DFT results

With r2SCAN meta-GGA, we obtain for hexagonal La2O2S (#164) an electronic permittivity of 4.87, a lowest optical vibration at Γ of 103 cm⁻¹ and a highest vibration at Γ, with the longitudinal shift of 521 cm⁻¹. Experimentally, it has an electronic permittivity of 4.67.

With r2SCAN meta-GGA, we obtain for strontium silver iodide (SrAg2I4) (#97) an electronic permittivity of 4.69.

Calculations on PbIBr (#11) with r2SCAN meta-GGA yield an electronic permittivity of 5.09.

With r2SCAN meta-GGA, we obtain for ScC2O3 (#12) an electronic permittivity of 3.66.

Calculations on K2(ClF4)(HF2) (C2/m) with HSE06 hybrid DFT yield an electronic permittivity of 1.90, a lowest optical vibration at Γ of 53 cm⁻¹ and a highest vibration at Γ, with the longitudinal shift of 1564 cm⁻¹.

Calculations on KNO3 (#15) with r2SCAN meta-GGA yield an electronic permittivity of 2.07, a lowest optical vibration at Γ of 41 cm⁻¹ and a highest vibration at Γ, with the longitudinal shift of 1485 cm⁻¹.

Calculations on cubic CaZrF6 (Fm-3m) with r2SCAN meta-GGA yield an electronic permittivity of 1.90, a lowest optical vibration at Γ of 18 cm⁻¹, a highest vibration at Γ, with the longitudinal shift of 629 cm⁻¹ and a mean frequency of the polar vibrations of 201 cm⁻¹.

With r2SCAN meta-GGA, we obtain for gittinsite (ZrCaSi2O7) an electronic permittivity of 3.17, a lowest optical vibration at Γ of 83 cm⁻¹ and a highest vibration at Γ, with the longitudinal shift of 1104 cm⁻¹.

Calculations on skutterudite Ir2Sn3Te3 (#148) with r2SCAN meta-GGA yield an electronic permittivity of 16.05.

With r2SCAN meta-GGA, we obtain for indium sulfide (In2S3) (#70) an electronic permittivity of 7.24. When In2S3 (I41/amd) is measured, the electronic permittivity is 6.5.

With r2SCAN meta-GGA, we obtain for lithium neodymium titanium oxide (LiNdTi2O6) (#57) an electronic permittivity of 5.43, a lowest optical vibration at Γ of 43 cm⁻¹, a highest vibration at Γ, with the longitudinal shift of 880 cm⁻¹ and a mean frequency of the polar vibrations of 69 cm⁻¹.

With r2SCAN meta-GGA, we obtain for KNbB2O6 (#148) an electronic permittivity of 3.41, a lowest optical vibration of 119 cm⁻¹, a highest vibration at Γ, with the longitudinal shift of 1428 cm⁻¹, a total width of the hyperbolic ranges of 465 cm⁻¹ and a lowest polar vibration of 120 cm⁻¹.